Calculated properties

Hg1 Se4 Si1 Tl2 (I-42m, No. 121), P = 0.5 GPa
functional: GGA-PBEsol
remark: doubtful
mean electronic dielectric constant ε_∞: 10.78
orientationally averaged refractive index in the long-wavelength limit: 3.284

Bi3 Cu1 Hf2 (P-4m2, No. 115)
functional: HSE
compression modulus: 88 GPa

Cl6 Ge2 Ni1 (P-3, No. 147)
functional: HSE
calculated band gap: 3.41 eV

Ca2 Hf1 N4 Nb1 (P2/m, No. 10)
functional: LDA
density of states within about 0.2 eV of the Fermi energy: 0.220 states/eV per atom

zinc blende boron phosphide (F-43m, No. 216), -3% isotropic strain within the (110) plane
functional: GGA-PBEsol
V/N: 11.0 Å^3/atom
measured: unstrained BP (F-43m): volume 11.68 Å³/atom (diffraction)

ordered Ge0.3Si0.7 (Imm2, No. 44), [010] axis strained uniaxially by -0.5%
functional: SevenNet-l3i5 (machine-learned potential)
E_strained − E_unstrained: 0.191 meV atom⁻¹
uniaxial stress (tension positive): -0.567 GPa

InGa2BSb4 (Pm)
functional: r2SCAN+D4
remark: doubtful: the average over energy may be far from the value at the Fermi level itself, and can even change the other way
density of states within about 0.2 eV of the Fermi energy: 0.039 states/eV per atom

Hf1 Se4 Ta1 (P2/m, No. 10)
functional: r2SCAN+D3(BJ)
cell parameter a: 6.223 Å
b-axis length: 3.602 Å
unit-cell edge length c: 6.268 Å
density ρ: 7.983 g/cm^3
mean NN distance: 2.609 Å
mean Hf–neighbor distance (6 nearest neighbors): 2.651 Å

Ce1 Co1 Ge2 Ir1 (I-4m2, No. 119)
functional: PET-OMat-S (machine-learned potential)
E_f: -0.65 eV per atom

Ba2IrNiO6 (Fm-3m)
functional: MACE-MPA-0 (machine-learned potential)
longitudinal acoustic velocity (polycrystalline average): 5.164 km s⁻¹
transverse wave speed c_T in a polycrystalline solid: 2.815 km s⁻¹
θ_D^el: 391.4 K

Cu3 La2 Ru1 (R-3m, No. 166)
functional: GGA-PBEsol
basal-plane ρλ: 12.06 10⁻¹⁶ Ω m²
(ρλ)_c: 18.84 10⁻¹⁶ Ω m²
Poisson's ratio (Voigt–Reuss–Hill average): 0.386
longitudinal acoustic velocity (polycrystalline average): 3.974 km s⁻¹
transverse wave speed c_T in a polycrystalline solid: 1.712 km s⁻¹
θ_D^el: 222.3 K

zinc metagermanate (R-3c, No. 167)
functional: r²SCAN
calculated band gap: 1.96 eV

Hg1 Pb4 S5 (R-3m, No. 166)
functional: GGA-PBEsol
calculated minimum direct energy gap: 0.420 eV

cesium hexafluoroaurate (R-3m, No. 166), -1% isotropic strain within the (0001) plane
functional: HSE
V/N: 19.5 Å^3/atom

Ag1 Al2 Na1 S4 (I-4, No. 82)
functional: CHGNet 0.3.0 (machine-learned potential)
remark: without LO-TO splitting
highest phonon wavenumber at q = 0 (without LO–TO splitting): 359 cm^-1

Ba1 N2 Zr1 (P4/nmm, No. 129)
functional: HSE
calculated band gap: 2.07 eV
measured: band gap 1.97 eV (polycrystal, optical absorption edge)

ordered Mg0.75Zn0.25S0.75Te0.25 (Pm, No. 6)
functional: SevenNet-0 (machine-learned potential)
V/N: 24.6 Å^3/atom

Hf1 Mn2 Ta1 (P4/mmm, No. 123)
functional: r2SCAN-L
net magnetization: 0.13 Bohr magnetons per atom

β-silicon carbide, +4.5% isotropic strain within the (111) plane
functional: r²SCAN
E_strained − E_unstrained: 72.56 meV atom⁻¹
average of the two in-plane principal stresses (tension taken as positive): 22.78 GPa

CaHfO3 (R3c)
functional: DD-RSH-CAM
calculated minimum direct energy gap: 7.925 eV

MgZnCdSe3 (P21)
functional: GGA-PBEsol
hole effective mass (harmonic mean over directions): 0.375 mₑ
G_VRH: 17.95 GPa
VRH Young's modulus: 48.49 GPa
Γ-point frequency of the computational cell's topmost phonon branch: 276.4 cm^-1
energy of mixing ΔE_mix (reference states: MgZn2Se3 and MgCd2Se3, both in space group Cmc21): 0.729 meV atom⁻¹
Poisson's ratio (Voigt–Reuss–Hill average): 0.350

Al1 Ca1 H6 Na1 (F-43m, No. 216), fixed NaSrAlH6 cell
functional: GGA-PBEsol
calculated band gap: 1.94 eV

Mo1 Nb1 V2 (F-43m, No. 216)
functional: r²SCAN
electron-phonon coupling constant λ: 0.982
electron MFP at 300 K: 2.926 nm

Ag1 Au3 Se1 Te1 (Cm, No. 8)
functional: r2SCAN+rVV10
remark: doubtful: it includes the strain energy of another functional's geometry
energy of mixing ΔE_mix (reference states: Ag4TeSe and Au4TeSe, both in space group P4mm): -20.20 meV atom⁻¹